Sn7SiO4 (space group C2) | DFT (r2SCAN) | heat of formation: -1.09 eV atom⁻¹
rutile TiO2 (space group P42/mnm), gap: own, wavelength: 589, thickness: 500 | r²SCAN with independent particles and r²SCAN's gap, at 589 nm | n at 589 nm (for ħω < direct Eg): 2.92 | refractive-index anisotropy Δn at 589 nm (when below the direct energy gap): 0.247
As5BrCl2Ga5H5I2 (space group Pmn2_1, #31) | HSE06+D3 | calculated min. direct gap: 2.24 eV | calculated SOC-corrected band gap: 2.04 eV | theoretical density: 4.17 g cm⁻³ | decomposition energy ΔEd (compound minus competing phases): 52 meV atom⁻¹
Cd2NaS4Y (0001) (space group P-3m1, #164) | DFT (r2SCAN) | surface formation energy: 0.50 J m-2
Ag3NaNi2O6 (space group R-3c, #167), temperature: 300 | Boltzmann equation in PET-MAD, on a structure that the potential relaxed and DFT didn't | mean lattice thermal conductivity κL at room temperature (BTE, machine learning potential): 10.52 W/m·K | lattice thermal conductivity (LTC) along the highest-LTC direction, MLFF-based BTE, 300 K: 13.42 W/m·K | smallest principal value of the MLIP-based BTE lattice thermal conductivity tensor at room temperature: 9.07 W/m·K | anisotropy factor κ_lat(max)/κ_lat(min) at room temperature from the BTE with MLIP force constants: 1.48 | average lattice thermal conductivity without isotope scattering at room temperature from the Boltzmann transport equation with a machine-learned interatomic potential: 11.08 W/m·K | MLIP-BTE average phonon linewidth normalized by frequency at room temperature: 1.20 %
Zn2CoS3 (space group I-4m2) | r²SCAN+rVV10 | mean atomic volume: 18.9 Å³/atom
Cs2SeTe2 (space group Cc, #9), temperature: 300 | Boltzmann equation in the hybrid HSE06 (remark: relaxed again to a volume 12% larger than its try's) | phonon ⟨Γ/ω⟩ at room temperature (HSE06, BTE): 8.63 %
Al9La2Rh3 (space group Cmcm, #63) | DFT (r2SCAN) | bulk modulus B0: 116 GPa
Ba3Tb4O9 (space group R32) | DFT (r2SCAN) | theoretical density: 7.15 g cm⁻³ | decomposition energy ΔEd (compound minus competing phases): 26 meV atom⁻¹
OsPr5Tl2 (space group Pbam, #55) | r²SCAN, from the Fermi surface | average Drude plasma frequency: 2.34 eV
NaCl-type dysprosium arsenide | DFT (PBEsol) | mean atomic volume: 23.5 Å³/atom; vs experimental value: volume 24.14 Å³/atom (diffraction)
Au5Cs2In8 (space group P3m1, #156) | DFT (r2SCAN) | magnetization M: 0.00 μ_B/atom
Na2W2O7 (space group Ima2) | DFT (r2SCAN) | magnetization M: 0.00 μ_B/atom
CuGdO2 (space group R-3m, #166) | r²SCAN+U | max. atomic moment: 6.86 Bohr magnetons | saturation magnetisation μ_0M_s: 0.00 T | energy of the lowest non-ferromagnetic order relative to the ferromagnetic state: -4 meV per magnetic atom
Al3Ga2La2O12Y (space group I4_1/acd, #142) | DFT (r2SCAN) | mean atomic volume: 11.8 Å³/atom
zinc-blende mercury selenide (210) (space group F-43m, #216) | r²SCAN+rVV10 (remark: perhaps lowered by a distortion) | surface formation energy: 0.34 J m-2
CuHgZnGaTe4 (space group I-4), temperature: 300 | Boltzmann equation in r²SCAN | average lattice thermal conductivity at room temperature from the Boltzmann transport equation with r2SCAN: 2.48 W/m·K | κ_lat along the lowest-conductivity axis (T = 300 K, BTE, r²SCAN): 2.19 W/m·K | κph anisotropy ratio (max/min, 300 K, r2SCAN-BTE): 1.20 | mean fractional phonon linewidth at room temperature from r²SCAN Boltzmann transport calculations: 2.13 % | Wigner coherence term as a fraction of the total lattice thermal conductivity at room temperature (r2SCAN, Boltzmann transport): 3.10 %
AsLi2Rh (space group F-43m, #216) | DFT (PBEsol) | theoretical density: 6.24 g cm⁻³ | density of states at the Fermi level: 0.49 per eV per atom
Al8Li4N16Nb3V (space group P2_1, #4) | DFT (r2SCAN) | theoretical density: 3.72 g cm⁻³ | E_coh: 5.56 eV atom⁻¹
Pt2Si (space group I4/mmm), (001) surface | DFT (r2SCAN) | work function Φ: 5.07 eV; vs experimental value: Pt2Si (I4/mmm): work function 5.6 eV (approximate mid-value of reported values)
BiMnO4Pb (space group P2_1/c, #14), temperature: 300 | Boltzmann equation in PET-OMat, on a structure that the potential relaxed and DFT didn't | mean lattice thermal conductivity κL at room temperature (BTE, machine learning potential): 1.00 W/m·K | lattice thermal conductivity (LTC) along the highest-LTC direction, MLFF-based BTE, 300 K: 1.36 W/m·K | smallest principal value of the MLIP-based BTE lattice thermal conductivity tensor at room temperature: 0.75 W/m·K | anisotropy factor κ_lat(max)/κ_lat(min) at room temperature from the BTE with MLIP force constants: 1.82 | average lattice thermal conductivity without isotope scattering at room temperature from the Boltzmann transport equation with a machine-learned interatomic potential: 1.00 W/m·K | MLIP-BTE average phonon linewidth normalized by frequency at room temperature: 4.57 %
AlCa2GaO5 (space group Ima2, #46) | DFT (r2SCAN) | modulus of rigidity: 76 GPa | Young's modulus E: 196 GPa
PbPdZr (space group F-43m, #216) | DFT (r2SCAN) | theoretical density: 10.14 g cm⁻³ | decomposition energy ΔEd (compound minus competing phases): 96 meV atom⁻¹ | E_coh: 4.74 eV atom⁻¹ | density of states at the Fermi level: 0.10 per eV per atom
GeSSe (space group P2_1/c, #14), pair: S Se | PET-MAD, in a cluster expansion on structures that the potential relaxed and DFT didn't | proportion of antisites at 1000 K predicted by a cluster expansion of machine learning interatomic potential energies: 50 % | E_ord (MLIP-CE): -2 meV atom⁻¹
FeGeO3 (space group P-1), temperature: 300 | r²SCAN+U (remark: without scattering by spins) | maximum directional κL at room temperature from the r2SCAN+U phonon Boltzmann transport equation: 15.84 W/m·K | κl,avg (300 K, isotopically pure, BTE, r²SCAN+U): 10.82 W/m·K | κph,a (300 K, r2SCAN+U BTE): 15.56 W/m·K | r2SCAN+U phonon thermal conductivity in the b direction at room temperature from the Boltzmann transport equation: 10.66 W/m·K | phonon thermal conductivity in the c direction at room temperature from the BTE with r2SCAN+U force constants: 6.26 W/m·K
LiZr2ON2 (space group I4/mmm) | DFT (PBEsol) | phonon-limited resistivity along the most conductive direction at room temperature: 19.67 μΩ-cm | ratio of the resistivity along the least conductive direction to that along the most conductive: 2.79 | phonon-limited electrical resistivity at 77 K from the Ziman formula: 2.02 μΩ-cm | relative temperature coefficient of the electron-phonon resistivity, d(ln ρ)/dT, at room temperature: 0.443 % per K | τ_Drude(300 K): 7.2 fs | ħω_p (PBEsol): 5.20 eV
Ni3Sn (space group P63/mmc), (0001) surface, no spin | DFT (r2SCAN) | work function Φ: 4.78 eV
InAs (indium arsenide) (space group Pbam, #55) | r²SCAN+rVV10 | bulk modulus B0: 58 GPa; vs experimental value: InAs (F-43m): bulk modulus 61 GPa
B2NiTa (space group Pnma, #62) | DFT (r2SCAN) | calculated bandgap energy: 0.00 eV
MnPdO4 (space group P2/c) | HSE06, on the structure from r²SCAN+U | high-frequency dielectric constant (HSE06): 9.63
CaY4ReIr2AlH24 (space group R3m) | DFT (r2SCAN) | heat of formation: -0.54 eV atom⁻¹
BaCa4Se5 (space group R-3m, #166), temperature: 300, bands: hse06, carriers: holes, doping: 19 | phonons at Γ and the response to a field (r²SCAN+rVV10) | static relative permittivity supplied to AMSET: 11.3 | effective polar phonon energy: 30 meV